triclinic In2Ga4ScAlO12 (P1)
functional: DFT (PBEsol)
cell volume per atom: 12 Å³ per atom

tetragonal YTh intermetallic (P4/mmm)
functional: PET-MAD-S 1.6 (machine-learned potential)
cell volume per atom: 32 Å³ per atom

rhombohedral Sn2S3Se (R-3m)
functional: DFT (PBE)
cell volume per atom: 26 Å³ per atom

orthorhombic YRe2SiC (Cmcm)
functional: RPBE
cell volume per atom: 16 Å³ per atom

Pb3CdSeSTe2 (P1)
functional: r2SCAN meta-GGA
cell volume per atom: 30 Å³ per atom

CdI2-type H2ZnO2
functional: PBE+D3(BJ)
cell volume per atom: 8 Å³ per atom
lab value: H2ZnO2 (P212121): volume 10.69 Å³/atom (diffraction)

tetragonal Cd2TeSe (P-4m2)
functional: DFT (PBE)
cell volume per atom: 33 Å³ per atom

monoclinic cobalt palladium silicide (CoPdSi2) (P21/m)
functional: DFT (PBE)
cell volume per atom: 13 Å³ per atom

trigonal Sr3CaMg8 intermetallic (P3m1)
functional: DFT (PBEsol)
cell volume per atom: 30 Å³ per atom

rhombohedral lead cadmium sulfide (PbCdS2) (R-3m)
functional: DFT (PBEsol)
cell volume per atom: 23 Å³ per atom

orthorhombic niobium molybdenum selenide (NbMo3Se8) (Pmm2)
functional: GFN1-xTB (tight binding)
remark: doubtful: it relaxed to a cell whose proportions differ from the given one's by over 8%
cell volume per atom: 19 Å³ per atom

rock-salt LiCl
functional: PET-OMat-S (machine-learned potential)
cell volume per atom: 17 Å³ per atom
lab value: volume 17.00 Å³/atom (diffraction)

cubic AlF3
functional: DFT-LDA
cell volume per atom: 11 Å³ per atom
lab value: AlF3 (R-3c): volume 10.92 Å³/atom (diffraction)

orthorhombic LaCu2Pt3 intermetallic (Cmmm)
functional: PET-OMat-S (machine-learned potential)
cell volume per atom: 18 Å³ per atom

hexagonal calcium silver phosphide (CaAgP) (P-62m)
functional: AM05
cell volume per atom: 19 Å³ per atom
lab value: volume 19.93 Å³/atom (diffraction)

InBNP (R3m)
functional: DFT (PBE)
cell volume per atom: 14 Å³ per atom

hexagonal Al2CO (P-6m2)
functional: DFT (PBEsol)
cell volume per atom: 10 Å³ per atom

monoclinic potassium nickel palladium arsenide (K4NiPdAs4) (C2/m)
functional: PET-OMat-S (machine-learned potential)
cell volume per atom: 28 Å³ per atom

triclinic Al3GaTeSeS2 (P1)
functional: SevenNet-l3i5 (machine-learned potential)
cell volume per atom: 27 Å³ per atom

chalcopyrite-type ZnSiP2
functional: DFT-LDA
cell volume per atom: 18 Å³ per atom

Ni2InSb (Pmn21)
functional: DFT (PBEsol)
cell volume per atom: 16 Å³ per atom

monoclinic gallium aluminum phosphide (Ga2AlP3) (Cc)
functional: PBEsol+D3
cell volume per atom: 20 Å³ per atom

NiFe (P2/m)
functional: EAM (force field)
cell volume per atom: 11 Å³ per atom
lab value: NiFe (P4/mmm): volume 11.49 Å³/atom (diffraction)

NaLiCl2 (P4/mmm)
functional: DFT (PBEsol)
cell volume per atom: 19 Å³ per atom